We ran r²SCAN+U on monoclinic molybdenum dioxide (without spin polarization) and found that its crystallographic density Dx is 6.45 g/cm³ and its DOS(EF) is 0.137 per eV per atom. In the lab, MoO2 (P21/c) shows a density of 6470 kg/m³ (298 K).
We ran HSE on monoclinic HfZrO4 (HZO) (P2_1, No. 4) and found that its calculated bandgap is 5.34 eV.
When trigonal Rb2ZrF6 (rubidium hexafluorozirconate) (P-3m1, No. 164) is calculated with HSE, the calculated minimum direct band gap is 9.13 eV.
We ran r²SCAN on NaV3Se4 (C2/m) and found that its calculated bandgap is 0.00 eV.
When tetragonal RbCrF3 perovskite is calculated with r²SCAN+U, the volume is 15.3 Å^3/atom.
We ran GGA-PBE on monoclinic Ba2SmBiO6 (P2_1/c, No. 14) and found that its E_f is -2.37 eV/atom.
We ran r²SCAN on tetragonal ThAsSe (P4/nmm, No. 129) and found that its calculated bandgap is 0.00 eV. As measured, it has a band gap of 0 eV (metallic, no gap).
When orthorhombic CoTcO4 (Cmmm, No. 65) is calculated with r²SCAN+U+rVV10, the crystallographic density Dx is 6.15 g/cm³, the energy relative to competing phases is 26 meV atom⁻¹ and the DOS(EF) is 0.13 per eV per atom.